According to DFT-HSE06, AuSbSn₂ (R3̄m, no. 166) has a calculated VBM–CBM gap of 0.0 eV.
According to HSEsol, Mg₃O₄Zn (Pm3̄m, no. 221) (at 5 GPa) has a calculated VBM–CBM gap of 4.3 eV.
According to DFT-HSE06, CaInF6 (Fm-3m) has a calculated VBM–CBM gap of 0.0 eV.
According to DFT-HSE06, CsNa2BiBr6 (R3) (-1.2% biaxial strain in the (0001) plane) has a calculated VBM–CBM gap of 4.5 eV.
According to DFT-HSE06, InAl4N5 (Imm2) (-2% biaxial strain in the (001) plane) has a calculated VBM–CBM gap of 3.4 eV. Experimentally, Al0.8In0.2N (alloy, P63mc) has a band gap of 4.24 eV (film, along c, 300 K, spectroscopic ellipsometry).
At the DFT-r2SCAN level, CsF₆KZr (P312, no. 149) (-4.5% biaxial strain in the (10-10) plane) shows a calculated VBM–CBM gap of 7.7 eV.
According to HSE12, Al₅InN₄Sb₂ (R3, no. 146) (on the lattice of InAl5N4As2) has a calculated VBM–CBM gap of 0.8 eV.
At the r2SCAN+rVV10 level, Ga₄HfPt₂Zr (Amm2, no. 38) shows a calculated VBM–CBM gap of 0.0 eV.
At the DFT-r2SCAN level, Be2Zn3Se4Te (R3m) shows a calculated VBM–CBM gap of 2.1 eV.
According to HISS, Bi₂CrCuO₆ (C2/m, no. 12) (remark: doubtful) has a calculated VBM–CBM gap of 1.8 eV.
At the DFT-r2SCAN level, BiFTe (P6₃mc, no. 186) shows a calculated VBM–CBM gap of 1.5 eV.
At the GW (G0W0@HSE06) level, LaAlBr6 (Fm-3m) shows a calculated VBM–CBM gap of 5.3 eV.
According to DFT-r2SCAN, As₄BeCdSi₂ (I4̄, no. 82) (-2.25% uniaxial strain along [001], other dimensions held) has a calculated VBM–CBM gap of 1.5 eV.
At the PBEsol+DMFT level, Ag₄BNi₂Ti₂ (I4/mmm, no. 139) (on the lattice of Ti2Rh4Ni2B) shows a calculated VBM–CBM gap of 0.0 eV.
At the DFT-PBEsol level, Pt₂TaV (P4/mmm, no. 123) shows a calculated VBM–CBM gap of 0.0 eV.
At the DFT-HSE06 level, Sc2GaAlN4 (P4/mmm) shows a calculated VBM–CBM gap of 1.5 eV.
At the DFT-r2SCAN level, SbSnV₆ (Pm3̄, no. 200) shows a calculated VBM–CBM gap of 0.0 eV.
At the HISS level, C₂NbTiW₂ (Pm, no. 6) shows a calculated VBM–CBM gap of 0.0 eV.
At the HISS+SOC level, MgZnGe2O6 (C2/c) shows a calculated VBM–CBM gap of 5.5 eV.
At the MS1 level, TiV2Ru (F-43m) shows a calculated VBM–CBM gap of 0.0 eV.
According to DSH, Cs₂F₄Sr (I4/mmm, no. 139) (at 4 GPa) has a calculated VBM–CBM gap of 11.4 eV.
At the DFT-r2SCAN level, TiNbMnRu (Cmm2) shows a calculated VBM–CBM gap of 0.0 eV.
At the DFT-r2SCAN level, TaAlCo4 (F-43m) shows a calculated VBM–CBM gap of 0.0 eV.
According to PBE0, AsHfIr (F4̄3m, no. 216) (on the lattice of TiIrAs) has a calculated VBM–CBM gap of 1.7 eV.